Calculated properties

crystal  symmetry  case  functional  remark  result  observed
Be1 Cd1 S1 Se1  R3m  -  PET-OMAD-S (machine-learned potential)  without LO-TO splitting  highest phonon wavenumber at q = 0 (without LO–TO splitting) 577 cm^-1  -
wurtzite GaN  P63mc  -2.25% biaxial strain in the (0001) plane  PBEsol  -  calculated min. direct gap 1.950 eV  unstrained GaN (P63mc): band gap = 3.34 eV
β-CoAl  -  -  MACE-MPA-0 (machine-learned potential)  -  VRH shear modulus G 116.0 GPa; Young's modulus E in the Hill approximation 289.1 GPa; single-crystal elastic constant C11 307.1 GPa; single-crystal elastic constant C12 130.8 GPa; single-crystal elastic constant C44 139.5 GPa; ν$_{H}$ 0.246  Young's modulus = 294 GPa (B2)
wurtzite CdS  P6$_{3}$mc  -  HSE06  -  calculated electronic band gap 2.27 eV  band gap = 2.42 eV (wurtzite, at Γ)
Ta2TiB6  R-3m  -  PET-OMAD-S (machine-learned potential)  -  VRH shear modulus G 214.5 GPa; Young's modulus E in the Hill approximation 501.4 GPa; max. Γ phonon freq. (computed cell) 843.0 cm^-1; mixing energy relative to TiB$_{2}$ and TaB$_{2}$ in the P6/mmm structure -29.08 meV/atom; ν$_{H}$ 0.169; speed of sound (longitudinal, polycrystalline) 7.356 km/s  -
rock-salt TiN  Fm-3m  -2.4% uniaxial strain along [110]  PBE  -  calculated electronic band gap 0.00 eV  unstrained TiN (rock-salt (B1), Fm-3m): band gap = 0 eV (a metal, no gap)
Pt1 Rh1 Ru2  P4mm  -  PET-MAD-S 1.6 (machine-learned potential)  -  cell volume per atom 14.0 Å³ per atom  -
H1 In1 O2  Pmn2$_{1}$  -  PBEsol on HSE06 bands+SOC  -  direction-averaged μ$_{e}$ at 300 K 198.4 cm² V⁻¹ s⁻¹  -
C2 Ga1 Sc2  I4/mmm  -  PBE  -  D(E) averaged from about 0.2 eV below to about 0.2 eV above E$_{F}$ 0.407 states/eV per atom  -
zinc-blende InP  F-43m  -  GW (G0W0 from PBE)  -  calculated electronic band gap 1.29 eV  band gap = 1.42 eV (Varshni fit to 0 K)
diamond cubic Si  -  -  PBEsol  -  ν$_{H}$ 0.231; Vickers hardness (empirical model) 9.305 GPa; speed of sound (longitudinal, polycrystalline) 8.696 km/s; polycrystalline shear wave velocity 5.145 km/s; Debye temperature derived from elastic moduli 624.8 K  Poisson's ratio = 0.23 (polycrystal), microindentation hardness = 1150 kgf/mm², longitudinal speed of sound = 8.4 km/s (298 K), transverse speed of sound = 5.5 km/s, Debye temperature = 645 K (compiled low-temperature limit)
CsCl-type AuZn  -  +1% uniaxial strain along [111], other dimensions held  PBE  without LO-TO splitting  highest phonon wavenumber at q = 0 (without LO–TO splitting) 156 cm^-1  -
YVO4  I41/amd  -  PBEsol  -  formation energy from the elements -3.13 eV per atom  -
white tin (Sn)  -  -  LDA+SOC  -  D(E) averaged from about 0.2 eV below to about 0.2 eV above E$_{F}$ 0.451 states/eV per atom; Fermi-surface average of v$_{F}$ 12.87 10⁵ m/s  -
gamma-CuI  F$\bar{4}$3m  -  LDA  -  cell volume per atom 25.3 Å³ per atom  volume = 27.74 Å³/atom (diffraction)
Ge3 Ti1  I4/mmm  on the lattice of TiGa3  PET-OMat-S (machine-learned potential)  -  frequency of the lowest Γ-point optical mode (negative values denote imaginary frequencies) 90.00 cm^-1  -